Formula & Space group & Case & expt. & Theory & Result \\
\hline
RhCs₃F₆ & No. 148 & - & - & PBEsol & average volume per atom 20.8 Å³/atom \\
Sr4MgSe5 & R-3m & - & - & PBEsol & wavenumber of the lowest-lying optical phonon at the Brillouin zone centre (negative if imaginary) 48.29 cm⁻¹; average high-frequency dielectric constant 5.734; orientation-averaged phonon thermal conductivity at 300 K 3.423 W/(m K); lattice thermal conductivity perpendicular to the c axis at 300 K 3.144 W/(m K); c-axis component of the lattice thermal conductivity tensor at 300 K 3.981 W/(m K); mean phonon thermal conductivity κ_ph at 300 K, excluding phonon-isotope scattering 3.489 W/(m K) \\
Hg3SSe2 & P3m1 & -0.8% uniaxial strain along [11-20] & - & PBE0 & average volume per atom 28.1 Å³/atom \\
wurtzite InP & - & -4.5% biaxial strain in the (10-10) plane & InP (P63mc): band gap 1.42 eV (nanostructure, 300 K, photoluminescence) & evGW0@PBEsol & calculated electronic band gap 1.17 eV \\